AlInCu2S2TeSe [P1, triclinic], m/n superlattice, m = 3, n = 3; DFT-r2SCAN; mean nearest-neighbour (NN) distance of tellurium for a coordination number of 4: 2.634 Å
PtPdTe2 [P-6m2, hexagonal], m/n superlattice, m = 2, n = 2; DFT-PBEsol; ΔHf: -0.30 eV atom⁻¹
B2AsP [P-4m2], 4 + 4 superlattice; DFT-HSE06; 50th-percentile optical transition energy: 7.000 eV
SnTi2C MAX phase [P6_3/mmc, hexagonal]; PET-OMat-S (machine-learned potential); ΔHf: -0.76 eV atom⁻¹
PtNbSi [Pnma, orthorhombic]; DFT-r2SCAN; density of states within about 0.4 eV of the Fermi energy: 0.527 states/eV per atom
Cs2CeI5Br [Cm]; DFT-r2SCAN; mean nearest-neighbour (NN) distance of cesium for a coordination number of 12: 4.195 Å
MnVTa2 [P4/mmm, tetragonal]; DFT (LDA) (remark: doubtful: it includes the strain energy of another functional's geometry); ΔHf: -0.11 eV atom⁻¹
Pd2FeMg [Pmmm, orthorhombic]; PET-OMat-S (machine-learned potential) (remark: not the ground state); Hill shear modulus: 40.06 GPa; Young's modulus E in the Hill approximation: 108.0 GPa; largest normal-mode wavenumber at the simulation cell's Brillouin-zone center: 281.4 1/cm; Hill-averaged Poisson ratio: 0.348; vL (polycrystal): 4.617 km s⁻¹; aggregate shear-wave velocity VS: 2.229 km s⁻¹
Ti3Zr3CN2 [P-31m, trigonal], m/n superlattice, m = 2, n = 2; DFT-PBEsol; net magnetic moment μ: 0.04 μ_B/atom
Al2SeSBrCl [Pm], 1 + 1 superlattice; r²SCAN+D3(BJ); electron effective mass: 0.40 mₑ
SrSbO2Br [P21/m]; DFT-PBEsol; electron effective mass: 0.89 mₑ
Fe3Si [Pm-3n, cubic]; PET-OMat-S (machine-learned potential); V/N: 11.4 Å3/atom; vs experiment: Fe3Si (Fm-3m): volume = 11.34 Å³/atom (diffraction)